Simulation summary

Within PBEsol, Mo2O4Zn [#227] is found to have a mean density of states in a window of roughly ±0.4 eV centred on EF of 0.490 states/eV per atom.
Within MVS, HfSSe2TaTe [#6] (+2.4% (001) biaxial strain, out-of-plane dimension fixed) is found to have a mean density of states in a window of roughly ±0.4 eV centred on EF of 0.455 states/eV per atom.
Within HSE06, NbPt4S6Se4 [#156] (+2.4% strain applied along the [11-20] axis) is found to have a mean density of states in a window of roughly ±0.4 eV centred on EF of 0.136 states/eV per atom.
iron dibromide [#12] was studied in optB86b-vdW (remark: not the ground state), where its mean density of states in a window of roughly ±0.4 eV centred on EF equals 0.990 states/eV per atom and its maximum local spin moment equals 3.425 μ_B. Experimentally, FeBr2 (CdI2 type, P-3m1) has an ordered moment of 4.4 μB (for Fe, extrapolated to 0 K).
Within HSE06, Mn3Ni2Pt [#51] is found to have a mean density of states in a window of roughly ±0.4 eV centred on EF of 0.264 states/eV per atom, a spin polarization near EF of -9.92 % and a maximum local spin moment of 4.030 μ_B.
As2Bi6In3Sb [#12] was studied in LAK, where its mean density of states in a window of roughly ±0.4 eV centred on EF equals 0.504 states/eV per atom.
Within r2SCAN, La3PSb5Y3 [#1] is found to have a mean density of states in a window of roughly ±0.4 eV centred on EF of 0.129 states/eV per atom.
Within PBEsol, RhTa [#51] is found to have a mean density of states in a window of roughly ±0.4 eV centred on EF of 0.807 states/eV per atom, a G_VRH of 84.09 GPa, a modulus of elasticity (Hill average) of 227.8 GPa, a Poisson's ratio (Voigt–Reuss–Hill average) of 0.354, an isotropic aggregate VP of 4.932 km/s and a vt (polycrystal) of 2.343 km/s.
Heusler NbCo2Al [Fm-3m] (spins parallel) was studied in LDA, where its mean density of states in a window of roughly ±0.4 eV centred on EF equals 0.721 states/eV per atom, its spin polarization near EF equals -0.12 % and its maximum local spin moment equals 0.893 μ_B. Measurements on NbCo2Al (Fm-3m) find an ordered moment of 0.67 μB (for Co).
CoMnV6 [#65] (pressurized to 7.5 GPa) was studied in PBEsol, where its mean density of states in a window of roughly ±0.4 eV centred on EF equals 0.821 states/eV per atom.
Ge4Pt [#152] was studied in BEEF-vdW, where its mean density of states in a window of roughly ±0.4 eV centred on EF equals 0.308 states/eV per atom.
Within r2SCAN, AgSbSn2 [#166] is found to have a mean density of states in a window of roughly ±0.4 eV centred on EF of 0.418 states/eV per atom.
Within LDA, Ag9NiTa2 [#123] is found to have a mean density of states in a window of roughly ±0.4 eV centred on EF of 1.205 states/eV per atom.
Sm2YMn4Sn4 [Immm] was studied in r2SCAN, where its mean density of states in a window of roughly ±0.4 eV centred on EF equals 1.089 states/eV per atom, its spin polarization near EF equals 21.61 % and its maximum local spin moment equals 5.397 μ_B.
Within r2SCAN, C8NbSi2Ti4W [#6] is found to have a mean density of states in a window of roughly ±0.4 eV centred on EF of 0.296 states/eV per atom.
MoN4W3 [#42] was studied in r2SCAN, where its mean density of states in a window of roughly ±0.4 eV centred on EF equals 0.506 states/eV per atom.
Within vdW-DF2, AuCo6In4Pd [#156] is found to have a mean density of states in a window of roughly ±0.4 eV centred on EF of 1.153 states/eV per atom, a spin polarization near EF of -60.76 % and a maximum local spin moment of 1.663 μ_B.
NbWS3Se [P3m1] was studied in optB86b-vdW, where its mean density of states in a window of roughly ±0.4 eV centred on EF equals 0.385 states/eV per atom.
Within PBEsol, TiZr6Bi [R-3] is found to have a mean density of states in a window of roughly ±0.4 eV centred on EF of 1.503 states/eV per atom.
Within r2SCAN, Ge4Hf2Ni4Ti [#71] (+1.6% strain applied along the [010] axis) is found to have a mean density of states in a window of roughly ±0.4 eV centred on EF of 0.414 states/eV per atom, a strain energy of 2.249 meV per atom and a tension-positive uniaxial stress of 3.193 GPa.
Ta5Ga6 [Cmmm] (at 10 GPa) was studied in r2SCAN, where its mean density of states in a window of roughly ±0.4 eV centred on EF equals 0.391 states/eV per atom.
Ta2TiSi2C5 [P3m1] (P3m1 order with 30% unlike pairs) was studied in r2SCAN, where its mean density of states in a window of roughly ±0.4 eV centred on EF equals 0.260 states/eV per atom and its energy difference ΔE with respect to the P3m1 arrangement having 20% dissimilar-atom pairs equals 17.84 meV per atom.
Within v2-sregTM, Ir6MnRu [#123] is found to have a mean density of states in a window of roughly ±0.4 eV centred on EF of 0.871 states/eV per atom and a maximum local spin moment of 2.863 μ_B.
Ta2Si5C4Ge3 [R3m] (at 1 GPa) was studied in r2SCAN, where its mean density of states in a window of roughly ±0.4 eV centred on EF equals 0.355 states/eV per atom.